DFT results

DFT (LDA) run on alpha-Si3N4 (remark: doubtful: it includes the strain energy of another functional's geometry) finished: formation energy from the elements = -1.6 eV/atom [measured: formation enthalpy = -850.9 kJ/mol (α)]
MACE-MPA-0 (machine-learned potential) run on Y4HfTi2SnO14 (C2/m, #12) finished: formation energy from the elements = -3.4 eV/atom
DFT-PBEsol run on GaAl3SbAs3 (Pm, #6) finished: formation energy from the elements = -0.3 eV/atom
RPBE run on Al2TaNbO8 (Cm) (remark: doubtful: it includes the strain energy of another functional's geometry) finished: formation energy from the elements = -2.7 eV/atom
DFT-PBEsol run on TiAl (Pmmm, #47) finished: formation energy from the elements = -0.2 eV/atom [measured: TiAl (P4/mmm): formation enthalpy = -17.4 kcal/mol (298 K)]
DFT-r2SCAN run on CoTi (Pm-3m) (remark: doubtful: it includes the strain energy of another functional's geometry) finished: formation energy from the elements = -0.3 eV/atom [measured: formation enthalpy = -82.6 kJ/mol (298 K, direct synthesis calorimetry)]
DFT (LDA) run on Sb2SeTe2 (Pm, #6) (remark: doubtful: it includes the strain energy of another functional's geometry) finished: formation energy from the elements = -0.2 eV/atom
DFT-PBE run on CsTlClI (P4mm, #99) finished: formation energy from the elements = -1.4 eV/atom
DFT-r2SCAN run on In3P2As (Imm2, #44) finished: formation energy from the elements = -0.4 eV/atom
MACE-MPA-0+D3(BJ) (machine-learned potential) run on ordered Bi2S1.5Se1.5 (C2/m, #12) finished: formation energy from the elements = -0.5 eV/atom
DFT-PBEsol run on Ti2SnO6 (C222, #21) finished: formation energy from the elements = -2.5 eV/atom
MACE-MPA-0 (machine-learned potential) run on ScGeBiTe4 (R3m, #160), isolated sheet, 1 monolayer (remark: doubtful: it includes the strain energy of another functional's geometry) finished: formation energy from the elements = -0.5 eV/atom
PET-OMat-S (machine-learned potential) run on ordered NiGe0.5Si0.5 (P21, #4) finished: formation energy from the elements = -0.3 eV/atom
AM05 run on Ru9Hg3B2C (P-3m1, #164) (remark: doubtful: it includes the strain energy of another functional's geometry) finished: formation energy from the elements = 0.2 eV/atom
DFT-r2SCAN run on alpha-GeSe (Pnma), sheet, 1 layer (remark: doubtful: it includes the strain energy of another functional's geometry) finished: formation energy from the elements = -0.1 eV/atom
BLYP run on Sr3CaHg2Sn2 (P-4m2, #115) finished: formation energy from the elements = -0.7 eV/atom
vdW-DF2 run on VAlO3 (R-3, #148) (remark: doubtful: it includes the strain energy of another functional's geometry) finished: formation energy from the elements = -2.9 eV/atom
DFT-r2SCAN run on ordered Sc0.6In0.4N (Immm, #71) (remark: doubtful: it includes the strain energy of another functional's geometry) finished: formation energy from the elements = -1.3 eV/atom
optB88-vdW run on InTe (I4/mcm, #140) (remark: doubtful: it includes the strain energy of another functional's geometry) finished: formation energy from the elements = -0.3 eV/atom [measured: formation enthalpy = -17.2 kcal/mol (298 K)]
PBE+D3(BJ) run on ordered Sn0.5Ge0.5Se2 (P2/m, #10) finished: formation energy from the elements = -0.2 eV/atom
MACE-MPA-0 (machine-learned potential) run on Zr3Si3N8 (R-3m, #166) finished: formation energy from the elements = -1.0 eV/atom
DFT-PBEsol run on PtNiCuAl3 (P4mm, #99) finished: formation energy from the elements = -0.6 eV/atom
DFT-PBE run on TaNbMo3 (R3m, #160) finished: formation energy from the elements = -0.1 eV/atom
SCAN run on Al2NP (Pmn21, #31) (remark: doubtful: it includes the strain energy of another functional's geometry) finished: formation energy from the elements = -0.9 eV/atom